Computed values

* LiMnAs in No. 129: r²SCAN+rVV10 ρ 4.23 g/cm3, E<sub>coh</sub> per atom 3.41 eV/atom [expt.: density = 4.02 g/cm³ (LiMnP type, measured density)]
* Chevrel phase CaMo<sub>6</sub>S<sub>8</sub>: r²SCAN, for the best-conducting or the mean polarisation (remark: above a zero of ε1 at 0.69 eV that is too damped to count) lowest plasmon energy for the most conductive or the average polarisation 21.27 eV
* ThSn in No. 225: r²SCAN+rVV10 energy relative to the most stable decomposition products 45 meV per atom, total density of states (TDOS) at E<sub>F</sub> 0.28 per eV per atom
* CsPbAsO<sub>4</sub> in No. 5: r²SCAN, of the electrons alone, at long wavelengths refr. index 1.705, birefringence magnitude 0.042
* orthorhombic LaTaO<sub>4</sub>: r²SCAN m<sub>e</sub>* 1.64 mₑ
* K<sub>2</sub>Te in No. 225: r²SCAN+rVV10 magnetic moment 0.00 Bohr magnetons per atom
* LuRu<sub>3</sub>C in No. 221: r²SCAN, from the optical spectrum intraband plasma frequency 4.49 eV
* NaCu<sub>2</sub>Si in No. 166: r²SCAN resistivity ρ at 300 K 10.9 μΩ cm
* CaMgPt<sub>2</sub> in No. 123: r²SCAN average volume per atom 17.9 Å³/atom
* Y<sub>2</sub>MgAl<sub>3</sub> in No. 166: r²SCAN fraction of incident solar radiation absorbed by a flat surface 41 %, Q<sub>LSP</sub> (−ε′/ε″) at 555 nm 0.24, optical reflectance for 555 nm light 60 %, daylight transmittance at a film thickness of 10 nm 19 %, polarization-dependent reflectance difference (555 nm) 0 points, median-to-maximum ratio of the plasma frequencies along the three principal axes 1
* MgN<sub>2</sub> in No. 139: r²SCAN average volume per atom 9.9 Å³/atom
* AgIO3 in Pbca: r²SCAN+D4 ρ 6.35 g/cm3, energy relative to the most stable decomposition products -52 meV per atom [expt.: AgIO3 (orthorhombic, Pca21): density = 5.89 g/cm³]
* RbGe<sub>3</sub>NbO<sub>9</sub> in No. 188: r²SCAN+rVV10 average volume per atom 15.6 Å³/atom [expt.: volume = 15.52 Å³/atom (diffraction)]
* LiTi<sub>3</sub>N<sub>4</sub> in No. 221: r²SCAN magnetic moment 0.00 Bohr magnetons per atom
* NaAuSe in Cmcm: r²SCAN+rVV10 formation enthalpy -0.67 eV/atom
* BaSe<sub>2</sub> in No. 140: r²SCAN+rVV10 theoretical minimum direct band gap 1.75 eV
* ordered Ba<sub>0.5</sub>Sr<sub>0.5</sub>Ga<sub>2</sub> in No. 191: r²SCAN formation enthalpy -0.59 eV/atom
* Zr<sub>3</sub>Te in No. 82: r²SCAN+rVV10 average volume per atom 22.8 Å³/atom
* Cu3PSe3S in Pmn21: HSE06 with spin-orbit coupling theoretical band gap 1.35 eV
* MgNiZnSn in No. 216: r²SCAN average volume per atom 16.2 Å³/atom
* CaNbO2N in Cc: r²SCAN+rVV10 E<sub>coh</sub> per atom 6.50 eV/atom
* Th<sub>3</sub>Ge<sub>3</sub>BH<sub>2</sub> in No. 189: r²SCAN average volume per atom 19.1 Å³/atom
* epsilon-Ti<sub>2</sub>N in No. 136: linear response in PBEsol electron-phonon coupling constant λ 0.31
* KTaTe<sub>2</sub> in No. 194, temperature: 600, bands: hse06, doping: 20: Boltzmann transport at a constant relaxation time (r²SCAN's bands fitted to HSE06's, with spin-orbit coupling) S (n-type, 10²⁰ cm⁻³, 600 K, constant τ) -319 μV/K, electron m*<sub>cond</sub> at n = 10²⁰ cm⁻³ and 600 K 0.60 mₑ, n-type Fermi surface complexity factor N<sub>v</sub>*K* at 10²⁰ cm⁻³ and 600 K 9.9, (S²σ)_max for electron doping (CRTA, τ = 10 fs, T = 600 K) 74.7 μW/(cm K²), maximum n-type power factor along the best axis at 600 K (τ = 10 fs) 74.8 μW/(cm K²), thermoelectric power factor (PF) anisotropy ratio, best/worst axis, with electron doping optimized for the best axis (T = 600 K) 1.0